DFT results

DFT-PBE predicts that PtPdSi2 [Pmn21] has a cell volume per atom of 15.3 A^3/atom.
DFT-PBE gives Hf2N2S [P-3m1] a cell volume per atom of 14.5 A^3/atom.
DFT-PBEsol predicts that As2GaIn [P3m1, no. 156] (-0.5% isotropic strain within the (0001) plane) has a cell volume per atom of 25.8 A^3/atom.
GFN1-xTB (tight binding) gives AsGa2P [Cm, no. 8] a cell volume per atom of 23.2 A^3/atom.
DFT-PBE gives Sc2MnS4 [Fd-3m] (-0.8% uniaxial strain along [001]) a cell volume per atom of 21.3 A^3/atom. Measurements on unstrained Sc2MnS4 (Fd-3m) find a volume of 21.30 Å³/atom (diffraction).
PET-MAD-S 1.6 (machine-learned potential) gives GaIn3P4 [Cm, no. 8] a cell volume per atom of 24.3 A^3/atom.
EAM (force field) gives Mo6TaW [Pm, no. 6] a cell volume per atom of 15.9 A^3/atom.
DFT (LDA) gives Rb2PdTe2 [Immm] a cell volume per atom of 32.4 A^3/atom.
SevenNet-0+D3(BJ) (machine-learned potential) predicts that Janus SSeSn [P3m1, no. 156] has a cell volume per atom of 23.2 A^3/atom.
DFT-PBEsol gives Fe3Sn [Fm-3m] (no spin) a cell volume per atom of 12.4 A^3/atom. In experiments on Fe3Sn (P63/mmc), the volume is 13.98 Å³/atom (diffraction).
DFT-PBEsol gives Ba3Sn2 [P43212] a cell volume per atom of 38.3 A^3/atom.
DFT-r2SCAN gives Ta2VC3 [P-3m1] a cell volume per atom of 10.5 A^3/atom.